crystal, symmetry, system, measured, theory, remark, computed band gap [eV]
Na₃Cr₃GeO₈, "P2/m, monoclinic", -2% uniaxial strain along [010], -, PBEsol, -, 1.43
calcium cadmium phosphide CaCd₂P₂, "P3̄m1, trigonal", -1% biaxial strain in the (0001) plane, "unstrained CaCd2P2 (P-3m1): band gap = 1.58 eV (powder, photoluminescence)", HSE06@PBE, -, 1.71
lithium cadmium hydride LiCdH₂, "P4/mmm, tetragonal", at 2.5 GPa, -, r2SCAN, -, 0.00
ScAlN2, P3m1, -, -, GW (G₀W₀@PBE), -, 4.27
strontium cobalt manganese oxide Sr₂CoMnO₅, "P4/mmm, tetragonal", +1.2% uniaxial strain along [001], -, PBE, -, 0.00
sodium tantalum niobium oxide Na₂TaNbO₆, "R3̄, rhombohedral", -, -, WC, -, 2.16
CaSnO₂Se, "Amm2, orthorhombic", at 10 GPa, -, vdW-DF-cx, -, 0.21
GaAl2PAs2, Cm, on the lattice of InAl2PAs2, -, PW91, -, 1.22
ordered SnS₀.₅Se₀.₅, "Amm2, orthorhombic", -2% biaxial strain in the (001) plane, -, rev-vdW-DF2, doubtful, 0.00
hexagonal K₃Sb, -, -, "band gap = 1.1 eV (hexagonal, n-type photocathode)", GW (G₀W₀@PBE), -, 0.75
diamond cubic Si, "Fd3̄m, cubic", -, band gap = 1.1 eV (bulk), HSE06, -, 1.17
Nb₃W₃C₂N₄, "Cm, monoclinic", "+2.25% biaxial strain in the (001) plane, other dimensions held", -, PBE, -, 0.00